Simulation summary

crystal & symmetry & lab value & method & result \\
\hline
Pb$_{3}$LaO$_{4}$I & Cmcm, no. 63 & - & HSE06+D3 & theoretical least direct gap 3.52 eV; density 8.49 g/cm³; energy above competing phases 32 meV/atom \\
ReAlSi & I4$_{1}$/amd, no. 141 & - & r²SCAN & theoretical least direct gap 1.16 eV \\
B$_{2}$AsP & I$\bar{4}$2d, no. 122 & - & HSE06 & theoretical least direct gap 2.05 eV \\
TaON & P213 & TaON (C2/m): smallest direct gap 2.59 eV (powder, optical) & HSE06 & theoretical least direct gap 3.65 eV \\